Computed values

compound & space group & measured & method & remark & result \\
\hline
As$_2$Br$_2$Cd$_2$Si & #115 & - & hybrid DFT (HSE06) & - & theoretical least direct gap 0.99 eV; theoretical band gap with spin-orbit coupling 0.90 eV \\
Ba$_{12}$PbS$_{28}$Zn$_{12}$Zr & #87 & - & HSEsol & - & theoretical least direct gap 1.67 eV; theoretical band gap with spin-orbit coupling 1.62 eV; density 4.67 g/cm³; energy above competing phases 33 meV/atom \\
Ag3Mg2TaO6 & P63/mcm & - & hybrid DFT (HSE06) & - & theoretical least direct gap 2.94 eV \\
AlGaSb$_2$ & #115 & - & hybrid DFT (HSE06) & - & theoretical least direct gap 1.40 eV; theoretical band gap with spin-orbit coupling 1.18 eV \\
HfO$_2$Se$_2$Zr & #4 & - & hybrid DFT (HSE06) & - & theoretical least direct gap 3.71 eV \\
Ca$_3$F$_2$O$_{12}$Ta$_4$ & #166 & - & hybrid DFT (HSE06) & - & theoretical least direct gap 5.37 eV; theoretical band gap with spin-orbit coupling 5.01 eV \\
NaPrTe$_2$ & #141 & - & hybrid DFT (HSE06) & 4f levels left out & theoretical least direct gap 1.59 eV; theoretical band gap with spin-orbit coupling 1.31 eV \\
F$_5$O$_4$RbW$_2$ & #13 & - & HSE06+D3 & - & theoretical least direct gap 5.44 eV; theoretical band gap with spin-orbit coupling 4.45 eV; density 5.75 g/cm³; energy above competing phases 8 meV/atom \\
Ba$_3$GaSb$_3$ & #64 & - & hybrid DFT (HSE06) & - & theoretical least direct gap 0.66 eV; theoretical band gap with spin-orbit coupling 0.46 eV \\
Bi$_4$Se$_5$Te & #164 & - & hybrid DFT (HSE06) & - & theoretical least direct gap 0.92 eV \\
Ag2HgSiTe2Se2 & C2 & - & hybrid DFT (HSE06) & - & theoretical least direct gap 1.01 eV \\
NaBiTiO4 & P21/c & - & hybrid DFT (HSE06) & - & theoretical least direct gap 3.94 eV \\
NdS$_2$SeY & #62 & - & HSE06+D3 & 4f levels left out & theoretical least direct gap 1.15 eV; theoretical band gap with spin-orbit coupling 1.09 eV \\
Al$_{22}$Mg$_7$O$_{40}$ & #5 & - & hybrid DFT (HSE06) & - & theoretical least direct gap 6.38 eV \\
Cu$_3$InO$_6$SnZn & #5 & - & HSEsol & - & theoretical least direct gap 1.93 eV; theoretical band gap with spin-orbit coupling 1.92 eV; density 6.48 g/cm³; energy above competing phases 9 meV/atom \\
orthorhombic perovskite GaLaO$_3$ & - & band gap = 4.4 eV (orthorhombic perovskite), band gap = 4.4 eV & hybrid DFT (HSE06) & - & theoretical least direct gap 5.48 eV; theoretical band gap with spin-orbit coupling 5.38 eV \\
GeO$_6$Sn$_2$ & #136 & - & hybrid DFT (HSE06) & - & theoretical least direct gap 2.98 eV; theoretical band gap with spin-orbit coupling 2.98 eV \\
AgPN2 & I-42d & - & hybrid DFT (HSE06) & - & theoretical least direct gap 4.16 eV \\
MoO$_3$ & #161 & MoO3 (orthorhombic alpha-MoO3, Pnma): smallest direct gap = 3.2 eV (nanostructure, diffuse reflectance spectroscopy) & hybrid DFT (HSE06) & - & theoretical least direct gap 3.74 eV \\
CsTe$_3$YZn & #63 & - & hybrid DFT (HSE06) & - & theoretical least direct gap 2.14 eV \\
TeSO5 & P-1 & - & hybrid DFT (HSE06) & - & theoretical least direct gap 5.02 eV; theoretical band gap with spin-orbit coupling 4.74 eV \\
Ca2CdO3 & C2/m & - & hybrid DFT (HSE06) & - & theoretical least direct gap 4.27 eV; theoretical band gap with spin-orbit coupling 4.00 eV \\
BaO$_2$Sn & #14 & - & hybrid DFT (HSE06) & - & theoretical least direct gap 2.22 eV \\
HfN$_2$Zn & #156 & - & r²SCAN+rVV10 & - & theoretical least direct gap 2.99 eV \\
In$_2$O$_{11}$Zn$_8$ & #71 & - & hybrid DFT (HSE06) & - & theoretical least direct gap 2.31 eV \\
GeMg$_2$Te$_4$ & #82 & - & hybrid DFT (HSE06) & - & theoretical least direct gap 1.72 eV; theoretical band gap with spin-orbit coupling 1.24 eV \\
LiNiScWO6 & R3 & - & hybrid DFT (HSE06) & - & theoretical least direct gap 4.32 eV; density 6.12 g/cm³; energy above competing phases 49 meV/atom \\
AsCa$_2$Ge$_2$Mg$_2$O$_{12}$Y & #142 & - & hybrid DFT (HSE06) & - & theoretical least direct gap 5.04 eV \\
bismuthinite (Bi$_2$S$_3$) & #62 & Bi2S3 (Pnma): smallest direct gap = 1.7 eV (electrodeposited film) & hybrid DFT (HSE06) & - & theoretical least direct gap 2.00 eV \\
FeMo$_3$S$_4$ & #2 & - & hybrid DFT (HSE06) & - & theoretical least direct gap 1.29 eV; theoretical band gap with spin-orbit coupling 1.23 eV \\
spinel-type Li$_2$MoO$_4$ & - & - & DFT (r2SCAN) & - & theoretical least direct gap 4.41 eV \\
In$_4$P$_3$Sb & #121 & - & hybrid DFT (HSE06) & - & theoretical least direct gap 0.95 eV; theoretical band gap with spin-orbit coupling 0.85 eV \\